Computed values

r²SCAN predicts that Pd3Sb4 (space group C2/m) (at 7.5 GPa) has an average DOS within approximately ±0.2 eV of the Fermi level of 0.388 states/eV per atom.

PBEsol gives Hf2ZrCr3N6 (space group P-62m) (remark: doubtful: the average over energy may be far from the value at the Fermi level itself, and can even change the other way) an average DOS within approximately ±0.4 eV of the Fermi level of 0.589 states/eV per atom.

PBEsol predicts that Ag3CrTe4 (space group P-42m) has a net magnetization of 0.17 μB/atom.

PET-MAD-S 1.6 (machine-learned potential) gives Pb6Zn4Se4TeS5 (space group Pm) (remark: without LO-TO splitting) a top zone-centre optical mode of 297 1/cm.

mBEEF gives Al5InP3Sb3 (space group P3m1) (under biaxial strain of -0.8% in the (0001) plane) a computed bandgap energy of 0.17 eV.

GFN1-xTB (tight binding) predicts that Al6InP7 (space group R3m) (+2% uniaxial deformation along [11-20]) has a strain energy of 2.447 meV atom⁻¹ and a uniaxial normal stress (compression negative) of 1.747 GPa.

TASK predicts that AlCu2Ni3 (space group C2/m) has an average DOS within approximately ±0.2 eV of the Fermi level of 0.411 states/eV per atom.

PET-OMAD-S (machine-learned potential) predicts that Ti2NbAl5 (space group I4/mmm) has a formation enthalpy of -0.39 eV per atom.

SOGGA gives HfS7Sn3Te (space group P3m1) an average DOS within approximately ±0.4 eV of the Fermi level of 0.181 states/eV per atom.

LDA (VWN) gives IrLiSiZr (space group F-43m) an effective mass of electrons of 0.44 m_0.

PBEsol predicts that Br2CaCl4KSb (space group C2) has a Debye temperature (elastic) of 137.4 K.

rev-vdW-DF2 gives Sn2S3Se (space group P3m1) (+1% biaxial strain in the (0001) plane) a direction-averaged hole mass m_h (harmonic mean) of 0.464 m_0, a strain energy of 2.020 meV atom⁻¹ and a direction-averaged in-plane stress σ_ip (positive for tension) of 1.331 GPa.

PBEsol predicts that IrNi5 (space group P-62m) (-0.75% biaxial strain in the (0001) plane) has a computed bandgap energy of 0.00 eV.

BEEF-vdW predicts that Ba2AgTl4Al3 (space group P-4m2) has a formation enthalpy of -0.11 eV per atom.

LDA predicts that GaBP2 (space group P3m1) (+0.8% biaxial strain in the (11-20) plane) has a strain energy of 1.611 meV atom⁻¹ and a direction-averaged in-plane stress σ_ip (positive for tension) of 2.196 GPa.

PBEsol gives K3NbO4 (space group I-42m) an atomic volume of 21.4 Å3/atom.

PBEsol predicts that AlF6Na3 (space group I4/mmm) (under 10 GPa) has an atomic volume of 12.3 Å3/atom. As measured, AlF6Na3 (P21/c) at ambient pressure has a volume of 11.79 Å³/atom (295 K, diffraction).

r²SCAN+rVV10 predicts that Ir12NiPt (space group P-1) (in the NiPtCu12 lattice) has an average DOS within approximately ±0.4 eV of the Fermi level of 0.757 states/eV per atom.

revTPSS predicts that scheelite-type O4VY (remark: doubtful) has an effective mass of electrons of 2.98 m_0.

HSE03 gives HfTi2PdNi3P4 (space group Pm) a computed bandgap energy of 0.00 eV.

HSE06 predicts that Cd6S2Se3Te (space group Cm) (under biaxial strain of -1.6% in the (001) plane) has a computed smallest valence-to-conduction band gap at the same k-point of 1.196 eV, a strain energy of 2.959 meV atom⁻¹ and a direction-averaged in-plane stress σ_ip (positive for tension) of -1.040 GPa.

r²SCAN+rVV10 gives CoMgMnPt (space group P-42m) (under biaxial strain of +2% in the (100) plane) a net magnetization of 1.32 μB/atom.

BEEF-vdW predicts that NiPtTa5Ti (space group Pmm2) has an average DOS within approximately ±0.2 eV of the Fermi level of 0.665 states/eV per atom.

PBEsol predicts that AgCo (space group R-3m) (under biaxial strain of -0.8% in the (0001) plane) (remark: doubtful) has an E_MCA (positive: easy axis, negative: easy plane) of -0.109 meV atom⁻¹.

PBEsol predicts that TlPrS2 (space group R-3m) (on the lattice of KPrS2) has a net magnetization of 0.50 μB/atom.

OFR2 gives Heusler MnPd2Sn an average DOS within approximately ±0.2 eV of the Fermi level of 0.419 states/eV per atom, an average electron speed at the Fermi level of 7.229 10⁵ m/s, a spin polarization ratio near the Fermi energy of -12.61 % and a maximum local spin moment of 3.987 Bohr magnetons. Measurements on it find an ordered moment of 4.23 μB (for Mn, magnetic and neutron diffraction study).

LDA predicts that Ge3Se3SnTe (space group Pm) (under biaxial strain of +1.2% in the (001) plane) has a computed smallest valence-to-conduction band gap at the same k-point of 0.609 eV.

r²SCAN predicts that Cs2ScSe4Y (space group P-3m1) has a Debye temperature (elastic) of 234.9 K.

r²SCAN predicts that GaIn3S3Te (space group Pm) (under biaxial strain of -1% in the (001) plane) has a unit-cell edge length a of 4.833 Å, a unit cell dimension b of 3.962 Å, a unit-cell edge length c of 10.73 Å, a crystallographic density D_x of 5.157 g/cc, an avg. NN distance r_NN of 2.515 Å and a shortest bond length from Ga to its first coordination sphere of 2.328 Å.

PBEsol predicts that AuH6LiRb2 (space group I4/mmm) has an arithmetic mean of the Voigt and Reuss shear moduli of 11.86 GPa, a Young's modulus (Voigt–Reuss–Hill average) of 28.48 GPa, an elastic constant C11 of 33.06 GPa, an elastic constant C12 of 5.60 GPa and an elastic constant C13 of 10.17 GPa.

PBEsol predicts that Hf3N4Zr2 (space group C2/m) (under 2.5 GPa) has an atomic volume of 12.7 Å3/atom.

HSE06 gives GaPd3 (space group Pm-3m) an atomic volume of 14.7 Å3/atom.